First-principles data

Formula & Space group & Case & Theory & Result & measured \\
\hline
GaAl$_{3}$N$_{4}$ & P$\bar{4}$3m & -1.5% biaxial strain in the (111) plane & PET-OMAD-S+D3(BJ) (machine-learned potential) & E$_{strained}$ − E$_{unstrained}$ 7.053 meV atom⁻¹; average of the two in-plane principal stresses (tension taken as positive) -7.325 GPa & - \\
Al$_{3}$P$_{2}$As & I$\bar{4}$m2 & - & HSE06 & theoretical minimum vertical band gap 2.594 eV; harmonic mean of the directional hole effective masses 0.315 m0; G$_{VRH}$ 49.14 GPa; Hill Young's modulus E$_{H}$ 123.9 GPa; c$_{11}$ 161.0 GPa; c$_{12}$ 34.02 GPa & - \\
TiAl & Pm-3m & on the lattice of FeAl & PBEsol+DMFT & theoretical electronic band gap 0.00 eV & unstrained TiAl (P4/mmm): band gap 0 eV (metallic, no gap) \\
WMo$_{2}$Ta & P4/mmm & on the lattice of WMo2Cr & v2-sregTM & density of states within about 0.2 eV of the Fermi energy 0.432 states/eV per atom; ⟨v$_{F}$⟩ 7.866 10⁵ m/s & - \\